Formula; Symmetry; Case; Theory; Remark; Result; expt.
W₃MoS₂Te₆; Pm, #6; -; PBE+D3(BJ); -; mean atomic volume 23.0 Å³/atom; -
chalcopyrite silver indium disulfide; -; -2% biaxial strain in the (110) plane; r2SCAN; -; electron effective mass 0.13 m_0; -
ordered Hf₀.₅Ti₀.₅Si; Cmmm, #65; -; r2SCAN; doubtful; electronic density of states near the Fermi level (within about 0.2 eV) 0.487 states/eV per atom; -
KCl (muriate of potash); -; -; PBE+D3(BJ); -; mean atomic volume 30.8 Å³/atom; volume 31.08 Å³/atom (298 K, diffraction)
vacancy-ordered double perovskite Cs2PbCl6; Fm-3m; +1.5% uniaxial strain along [111]; RPBE; -; electron effective mass 0.70 m_0; -
GeSi4C4Sn; Imm2; +2% biaxial strain in the (001) plane, other dimensions held; PBE; doubtful; total energy per atom referenced to zero strain 10.74 meV per atom; -
ScN (scandium(III) nitride); Fm-3m, #225; on the lattice of NbN; AM05; -; "electronic density of states near the Fermi level (within about 0.2 eV) 0.037 states/eV per atom; Hill shear modulus 191.6 GPa; aggregate Young's modulus Y (VRH) 463.4 GPa; elastic tensor component C11 551.8 GPa; elastic tensor component C12 123.0 GPa; elastic tensor component C44 177.7 GPa"; -
BaSrTi₂O₆ (BST 50/50); Fm-3m, #225; -2.4% biaxial strain in the (001) plane; rigid-ion Morse (force field); -; mean atomic volume 12.2 Å³/atom; -
ordered Hf₀.₅Zr₀.₅Cl₄; P2, #3; +1.5% biaxial strain in the (001) plane; rev-vdW-DF2; doubtful; electron effective mass 6.69 m_0; -
niobium bismuth chloride (NbBiCl); P3m1, #156; -; PBE+D3(BJ); -; "ρ_calc 8.250 g/cm^3; mean nearest-neighbour distance 2.693 Å; a 3.235 Å; c-axis lattice parameter 7.493 Å; Bi-site bond length averaged over the 3 nearest neighbours 3.059 Å"; -
Mg₄Hg₂SeSTe₄; C2, #5; -; PBEsol; -; mean atomic volume 30.7 Å³/atom; -
NiAl (nickel monoaluminide); R-3m, #166; +1.6% biaxial strain in the (0001) plane; PBE; without LO-TO splitting; top zone-centre optical mode 335 cm-1; -
Au; Fm-3m; -; rev-vdW-DF2; -; mean atomic volume 17.5 Å³/atom; volume 16.88 Å³/atom (293 K, diffraction)
AuCrTe2; P-3m1; -; PET-OMat-S (machine-learned potential); -; lowest Γ-point phonon frequency excluding acoustic modes (imaginary reported as negative) 32.63 cm-1; -
CsAlSiO₄; P1, #1; -; RPBE; doubtful: it includes the strain energy of another functional's geometry; relative energy E_rel (reference: Pna21 ordering) 58.17 meV per atom; -
Ba2YGaS5; Cmc21; -0.5% biaxial strain in the (010) plane; MACE-MPA-0+D3(BJ) (machine-learned potential); -; "total energy per atom referenced to zero strain 0.311 meV per atom; average in-plane stress (tensile positive) -0.382 GPa"; -
TaNbCN; Pmm2, #25; +2.4% biaxial strain in the (010) plane; PBE; -; lowest Γ-point phonon frequency excluding acoustic modes (imaginary reported as negative) 147.6 cm-1; -
Cs₂S₃ (dicesium trisulfide); Cmc2₁, #36; -; PBEsol; -; calculated minimum direct energy gap 1.401 eV; -
manganese gallium germanide (Mn₆GaGe); P4/mmm, #123; -; PET-OMat-S (machine-learned potential); without LO-TO splitting; top zone-centre optical mode 292 cm-1; -
Hf2ZrTi3H6; Pm; -; SCAN; -; electronic density of states near the Fermi level (within about 0.4 eV) 0.519 states/eV per atom; -
rock-salt calcium monosulfide; -; +1.2% biaxial strain in the (111) plane; PBE; -; "a 5.740 Å; ρ_calc 2.534 g/cm^3; mean nearest-neighbour distance 2.870 Å; shortest S nearest-neighbour distance 2.870 Å; maximum first-shell S–neighbour separation r_max 2.870 Å; ε⊥ (normal to the (111) plane) -0.818 %"; "unstrained CaS (cubic, Fm-3m): a = 5.69 Å; unstrained CaS (oldhamite, Fm-3m): density 2.589 g/cm³ (calculated from X-ray cell)"
Zr₂TiSiO₈; Cmmm, #65; -; r2SCAN; without LO-TO splitting; top zone-centre optical mode 826 cm-1; -
ordered CaSe₀.₅Te₀.₅; R-3m, #166; -2% biaxial strain in the (10-10) plane; PBE; -; mean atomic volume 28.8 Å³/atom; -
SiSe₂ (silicon(IV) selenide); P6₂22, #180; -; PBE; -; enthalpy of formation -0.20 eV atom⁻¹; SiSe2 (Ibam): formation enthalpy -180 kJ/mol (298 K, thermochemical tables)